Computed values

Task: estimate the r2SCAN+rVV10 result for Mg3Zn3Te5Se (Cm).
Answer: minimum optical phonon frequency ω_min at the Γ point (imaginary modes negative) 47.45 cm⁻¹

Task: estimate the r2SCAN+D3(BJ) result for InGaSSe (Cm).
Answer: directional harmonic mean hole mass ⟨1/m_h*⟩⁻¹ 0.370 m_0

Task: estimate the r2SCAN result for In3AlSb2As2 (Pmm2).
Answer: maximum zone-centre vibrational frequency of the computational cell 321.7 cm⁻¹ and mixing enthalpy with respect to Pmm2 In3AlAs4 and Pmm2 In3AlSb4 26.01 meV per atom

Task: estimate the r2SCAN result for SrHf2Pt2 intermetallic (I4/mmm).
Answer: electronic density of states near the Fermi level (within about 0.2 eV) 0.555 states/eV per atom, isotropically averaged Drude plasma energy 3.381 eV, Drude plasma frequency for light polarized in the basal plane 3.538 eV, unscreened plasma frequency along c 3.040 eV, orientation-averaged ρλ product 19.73 10⁻¹⁶ Ω m² and bulk resistivity × MFP, basal plane 18.34 10⁻¹⁶ Ω m²

Task: estimate the LDA result for TeS2 (C2) (under 4 GPa pressure).
Answer: calculated min. direct gap 0.789 eV

Q: What does PET-OMat-S (machine-learned potential) give for Pb6S2Se3Te (C2/m) (remark: without LO-TO splitting)?
A: The highest-frequency Γ mode without LO–TO splitting is 172 cm⁻¹.

Task: estimate the r2SCAN result for Ca2MgIn3Zn4 intermetallic (C222).
Answer: electronic density of states near the Fermi level (within about 0.4 eV) 0.387 states/eV per atom and maximum zone-centre vibrational frequency of the computational cell 248.2 cm⁻¹

Task: estimate the r2SCAN result for Cr2InB2 (chromium indium boride) (Cmmm).
Answer: longest In–neighbour distance in the first coordination sphere 2.940 angstrom

In the lab, SiSe2 (bulk chain structure of edge-sharing tetrahedra, Ibam) shows a highest zone-centre phonon of 515 cm⁻¹ (Raman).
Q: What does r2SCAN give for SiSe2 (I-42d) (remark: without LO-TO splitting)?
A: The highest-frequency Γ mode without LO–TO splitting is 448 cm⁻¹.

Task: estimate the vdW-DF-cx result for HfSnPt2Se8 (P2/m) (-1.2% uniaxial strain along [100]).
Answer: energy difference ΔE with respect to the unstrained lattice 0.923 meV per atom and uniaxial stress (+ tensile, − compressive) -1.036 GPa

Task: estimate the r2SCAN result for AlBN2 (P-4m2) (uniaxial ε_[100] = -4.5%, ε_⊥ = 0).
Answer: mean NN distance 1.675 angstrom, shortest B–X distance (X in the first shell) 1.591 angstrom and longest B–neighbour distance in the first coordination sphere 1.646 angstrom

Task: estimate the PBEsol result for ScTa2Al4 (I4/mmm).
Answer: bulk modulus B 130 GPa

Q: What does MACE-MPA-0 (machine-learned potential) give for FeCo2Mg4 intermetallic (I4/mmm)?
A: The ΔH_f is 0.3 eV/atom.

Task: estimate the LDA result for VWMoRu intermetallic (F-43m).
Answer: electronic density of states near the Fermi level (within about 0.2 eV) 0.957 states/eV per atom, mean Fermi speed 3.435 10⁵ m/s, G_H 124.3 GPa, Young's modulus E in the Hill approximation 328.1 GPa, elastic stiffness c11 480.2 GPa and elastic stiffness c12 213.5 GPa

Task: estimate the HSE06 result for Rh5Cu (P4/mmm) (at 4 GPa).
Answer: calculated band gap E_g 0.0 eV

Task: estimate the HISS result for Ni2C (nickel carbide) (Pnnm).
Answer: electronic density of states near the Fermi level (within about 0.2 eV) 0.146 states/eV per atom

Q: What does evGW@r2SCAN give for InGaAl4As6 (indium gallium aluminum arsenide) (P3m1)?
A: The calculated band gap E_g is 1.7 eV.

Q: What does PBEsol give for BeZn4S5 (beryllium zinc sulfide) (I-4m2) (ε_biax = +2.4% in the (001) plane, all other strains zero)?
A: The calculated band gap E_g is 2.3 eV.

Task: estimate the SevenNet-0 (machine-learned potential) result for B4N2AsP (Pm) (under 4.5 GPa pressure) (remark: doubtful: it relaxed to a cell whose proportions differ from the given one's by over 8%).
Answer: atomic volume 9 A^3/atom

Task: estimate the SCAN+rVV10 result for RbIrF6 (rubidium iridium fluoride) (R-3m).
Answer: net spin moment 0.0 Bohr magnetons per atom

Q: What does LDA give for Ti4AuAg (Cmmm) (remark: without LO-TO splitting)?
A: The highest-frequency Γ mode without LO–TO splitting is 311 cm⁻¹.

Task: estimate the SCAN result for LiNbO3 (lithium niobium oxide) (P4mm).
Answer: median photon energy hν for optical transitions 6.471 eV

Task: estimate the PBEsol result for MgZn5S6 (P3m1).
Answer: ΔH_f -0.9 eV/atom

Q: What does PBEsol give for Ba3SSe2 (P-3m1)?
A: The calculated min. direct gap is 2.031 eV.